Q: What does optB88-vdW give for Al3 Ta2 (No. 63) (at 20 GPa)?
A: The density of states N(E) averaged over approximately E_F ± 0.2 eV is 0.525 states/eV per atom.

Task: estimate the SevenNet-0 (machine-learned potential) result for Cr3 Rh7 (No. 12) (remark: not the ground state).
Answer: heat of formation -0.14 eV/atom

Q: What does PET-OMat-S (machine-learned potential) give for Mo1 N2 W1 (No. 187) (at 10 GPa)?
A: The V/N is 10.0 Å³/atom.

Task: estimate the vdW-DF2 result for IrIn2BiO8 (Cmmm) (-1.6% biaxial strain in the (001) plane).
Answer: calculated band gap 0.00 eV

Task: estimate the PET-OMat-S (machine-learned potential) result for TiAl2 (Cmmm) (+2.25% biaxial strain in the (100) plane).
Answer: V/N 16.4 Å³/atom
When unstrained TiAl2 (Cmmm) is measured, the volume is 16.09 Å³/atom (diffraction).

Q: What does r²SCAN give for Al5 As2 Ga1 P4 (No. 8)?
A: The hole effective mass m_h* harmonically averaged over directions is 0.382 m0.

Q: What does r²SCAN give for Ba2 O5 Sc2 (No. 123) (at 20 GPa)?
A: The G_H is 68.72 GPa, the aggregate Young's modulus Y (VRH) is 184.4 GPa, the stiffness matrix element C11 is 302.6 GPa, the stiffness matrix element C12 is 218.8 GPa and the stiffness matrix element C13 is 132.9 GPa.

Q: What does PBEsol give for As2 B1 Ga2 N1 (No. 156)?
A: The density of states N(E) averaged over approximately E_F ± 0.4 eV is 0.124 states/eV per atom.

Q: What does HSE06+D3 give for arsenic trisulfide (As2S3) (No. 2) (+1% uniaxial strain along [010])?
A: The length of lattice vector a is 5.774 Å, the lattice constant b is 8.941 Å, the unit cell dimension c is 10.62 Å, the mass density is 3.161 g/cm³, the mean NN distance is 2.251 Å and the minimum first-shell distance around S is 2.244 Å.
When As2S3 (P-1) is measured, a = 5.758, b = 8.717, c = 10.268 Å (single crystal, single-crystal X-ray diffraction, on the paper's own axes). When unstrained As2S3 (orpiment, monoclinic, P21/c) is measured, the density is 3.46 g/cm³.

Q: What does LDA give for C12H16NiO2S8 (No. 2) (at 4 GPa)?
A: The electron effective mass is 1.33 m0.

Q: What does PBEsol give for In1 O3 Sn1 (No. 162)?
A: The stiffness matrix element C13 is 56.29 GPa, the stiffness matrix element C33 is 111.9 GPa, the stiffness matrix element C44 is 16.03 GPa, the VRH Poisson's ratio is 0.351, the longitudinal sound velocity v_l (polycrystalline) is 4.778 km s⁻¹ and the shear sound speed (polycrystalline) is 2.287 km s⁻¹.

Q: What does r²SCAN give for Cr1 Ga1 Ir1 (No. 156)?
A: The bulk modulus K is 183 GPa.

Task: estimate the r²SCAN result for C3 N1 V2 Zr2 (No. 166) (on the lattice of Ti2V2C3N).
Answer: calculated band gap 0.00 eV

Task: estimate the LDA result for Cd2 Hg2 Se5 Zn1 (No. 119) (+2% uniaxial strain along [001], other dimensions held).
Answer: calculated band gap 0.00 eV

Q: What does r²SCAN give for C2 Y3 (No. 166) (+1.6% biaxial strain in the (11-20) plane)?
A: The length of lattice vector a is 3.671 Å, the unit cell dimension c is 28.65 Å, the mass density is 4.378 g/cm³, the mean NN distance is 2.436 Å, the minimum first-shell distance around C is 2.387 Å and the distance from carbon to the furthest atom in its first coordination sphere is 2.680 Å.

Q: What does r²SCAN+SOC give for Ni2CuSn (Fm-3m)?
A: The density of states N(E) averaged over approximately E_F ± 0.2 eV is 0.521 states/eV per atom and the avg. Fermi velocity v_F is 6.431 10⁵ m/s.

Task: estimate the HSE06 result for Al1 Ga1 N2 (No. 156) (+2.4% uniaxial strain along [11-20], other dimensions held).
Answer: mean NN distance 1.914 Å, minimum first-shell distance around Ga 1.936 Å and distance from gallium to the furthest atom in its first coordination sphere 1.966 Å

Task: estimate the HSE06 result for La2AgAs2O (C2/m) (+1.6% uniaxial strain along [001]).
Answer: distance from lanthanum to the furthest atom in its first coordination sphere 2.498 Å and average lateral strain -0.494 %

Q: What does LDA give for selenium dioxide (SeO2) (No. 26)?
A: The electron effective mass is 1.15 m0.

Task: estimate the HSE06 result for C14 TiCr2 (at 9 GPa).
Answer: density of states N(E) averaged over approximately E_F ± 0.4 eV 0.423 states/eV per atom

Task: estimate the PBEsol result for Ir2 S1 Se1 Sn2 (No. 7) (+1.2% biaxial strain in the (010) plane).
Answer: V/N 19.6 Å³/atom

Task: estimate the r²SCAN result for Au2In3Bi2 (Fmm2).
Answer: density of states N(E) averaged over approximately E_F ± 0.2 eV 0.418 states/eV per atom

Q: What does PET-OMat-S (machine-learned potential) give for CoPt2Ni5 (I4/mmm)?
A: The bulk modulus K is 208 GPa.

Q: What does PET-MAD-S 1.6 (machine-learned potential) give for C1 S1 Y2 (No. 166)?
A: The bulk modulus K is 99 GPa.

Q: What does HSE06 give for Ba1 S1 Sr1 Te1 (No. 160)?
A: The heat of formation is -2.12 eV/atom.

Q: What does mBEEF give for H2 K1 O6 Rb1 S2 (No. 1) (+3% uniaxial strain along [001], other dimensions held)?
A: The calculated smallest direct gap is 5.607 eV.

Q: What does AM05 give for Zr3NbIn2C2 (P3m1) (remark: doubtful: it includes the strain energy of another functional's geometry)?
A: The heat of formation is -0.69 eV/atom.

Q: What does BEEF-vdW give for CeBiTe (P4/nmm) (-4.5% biaxial strain in the (100) plane)?
A: The density of states N(E) averaged over approximately E_F ± 0.2 eV is 2.028 states/eV per atom, the degree of spin polarisation around E_F is 84.82 % and the largest local spin magnetic moment μ_spin is 0.791 μB.

Q: What does PBEsol give for Hg2 Rb1 Sc1 Te4 (No. 23) (+0.75% shear strain between [010] and [100])?
A: The calculated band gap is 1.17 eV.

Task: estimate the r²SCAN result for Cu2 Ge1 Mn1 S4 (No. 121) (-1% biaxial strain in the (001) plane).
Answer: V/N 18.8 Å³/atom

Q: What does SevenNet-l3i5 (machine-learned potential) give for SrPtCu4 (P-6m2)?
A: The bulk modulus K is 90 GPa.

Task: estimate the HSE06 result for S1 Se4 Sr5 (No. 71).
Answer: heat of formation -2.27 eV/atom